{"formula": "NbW2Pt2Al4", "sg": "C222", "case": "at 8 GPa", "xc": "HSE06 hybrid DFT", "volume per atom [Å³/atom]": 15}
{"formula": "barium zirconate", "sg": "I4/mcm", "xc": "r2SCAN0", "volume per atom [Å³/atom]": 15, "experimental value": "BaZrO3 (Pm-3m): volume 14.73 Å³/atom (diffraction)"}
{"formula": "Ta4Pd", "sg": "I4/m", "case": "at 7.5 GPa", "xc": "DFT (PBEsol)", "volume per atom [Å³/atom]": 17}
{"formula": "wurtzite-stannite MgCu2SiSe4", "case": "+3% biaxial strain in the (010) plane", "xc": "r2SCAN meta-GGA", "volume per atom [Å³/atom]": 23, "experimental value": "unstrained MgCu2SiSe4 (Pmn21): volume 21.98 Å³/atom (293 K, diffraction)"}